Computed values

Formula & Space group & System & Theory & Theoretical energy band gap [eV] & expt. \\
\hline
CaAl2S4 & I422 & +1.6% uniaxial strain along [100] & HSE06 & 4.59 & unstrained CaAl2S4 (Fddd): band gap 4.63 eV (single crystal, 300 K, optical energy gap) \\